Simulation summary

We ran DFT-HSE06 on TlPbI3 (Pm-3m) (at 2 GPa) and found that its calculated smallest direct gap is 0.852 eV. Experimentally, TlPbI3 (Cmcm) at ambient pressure has a band gap of 2.25 eV (single crystal).